## cubic perovskite FeSrO3, -1.5% biaxial strain parallel to (110)
SevenNet-0 (machine-learned potential) results
lowest optical phonon frequency at Γ (imaginary shown as negative): 113.7 cm⁻¹

## cubic perovskite MgCsCl3
PET-MAD-S 1.6 (machine-learned potential) results
average volume per atom: 26.1 A^3/atom

## ordered Ba0.25Ca0.75S [Cmmm, #65]
DFT (PBEsol) results
remark: without LO-TO splitting
highest-frequency Γ mode without LO–TO splitting: 272 cm⁻¹

## ordered TlGaSe1.5Te0.5 [R3m, #160], +1.6% biaxial strain parallel to (0001)
r²SCAN+D3(BJ) results
lattice strain perpendicular to the (0001) planes: -1.220 %

## In4AlPAs4 [Imm2]
SOGGA11 results
lowest optical phonon frequency at Γ (imaginary shown as negative): 19.95 cm⁻¹

## ZnRuTiHf [I4/mmm, #139]
r²SCAN+SOC results
formation enthalpy: -0.50 eV/atom

## TaBaP2 [R-3m, #166]
r²SCAN+SOC results
formation enthalpy: -0.91 eV/atom

## CaC2-type BaO2, -3% biaxial strain parallel to (110)
PET-OMat-S (machine-learned potential) results
total energy per atom referenced to zero strain: 14.49 meV/atom
mean in-plane stress (negative in compression): -4.979 GPa

## ZnRh2Co [P4/mmm, #123]
MACE-MPA-0 (machine-learned potential) results
remark: without LO-TO splitting
highest-frequency Γ mode without LO–TO splitting: 233 cm⁻¹

## Ga2Ru [Fddd, #70], at 4.5 GPa
HSE06 hybrid DFT results
remark: without LO-TO splitting
highest-frequency Γ mode without LO–TO splitting: 307 cm⁻¹

## SnAg2F6 [P-31m, #162]
HSE06+BSE results
binding energy of the lowest zero-momentum exciton: 1.237 eV

## MgSnTe2 [R-3m]
WC results
remark: doubtful: it includes the strain energy of another functional's geometry
formation enthalpy: -0.54 eV/atom

## TaNO [I41md]
r2SCAN meta-GGA results
computed smallest direct gap: 2.329 eV
measured: TaNO (C2/m): smallest direct gap 2.59 eV (powder, optical)

## InBPSb [R3m, #160]
r2SCAN meta-GGA results
average volume per atom: 21.9 A^3/atom

## ZnRh4Ge2 [P4/mmm, #123]
HSE06 hybrid DFT results
N(E) within ~0.2 eV of E_F: 0.261 states/eV per atom

## MoCu3As2 [P-4m2, #115]
MS-B86bl results
average volume per atom: 14.5 A^3/atom